Experiment gives unstrained NbPd3 (I4/mmm) a volume of 14.90 Å³/atom (diffraction). When D022 NbPd$_{3}$ (+2.4% biaxial strain in the (100) plane) is calculated with r2SCAN, the volume is 16 Å³/atom.
We ran PBE+D3 on rhombohedral ordered In$_{0.6}$Al$_{0.4}$As$_{0.8}$Sb$_{0.2}$ (R3m, no. 160) and found that its volume is 28 Å³/atom.
We ran LDA on tetragonal ordered CrSe$_{0.5}$Te$_{0.5}$ (P4mm, no. 99) and found that its volume is 19 Å³/atom.
In experiments on Ni2MnSn (Fm-3m), the volume is 13.91 Å³/atom (diffraction). We ran PBEsol on Heusler Ni2MnSn (Fm-3m) and found that its volume is 13 Å³/atom.
When FeGa13 (C2/m) is calculated with PBEsol, the volume is 17 Å³/atom.
We ran SevenNet-l3i5 (machine-learned potential) on orthorhombic ordered FeSe$_{0.75}$Te$_{0.25}$ (Pmm2, no. 25) (+2% biaxial strain in the (001) plane) and found that its volume is 17 Å³/atom.
In experiments on WSi2 (I4/mmm), the volume is 13.48 Å³/atom (diffraction). When tetragonal WSi$_{2}$ is calculated with r2SCAN, the volume is 13 Å³/atom.
When GaSb (R-3m) is calculated with r2SCAN+D4, the volume is 29 Å³/atom.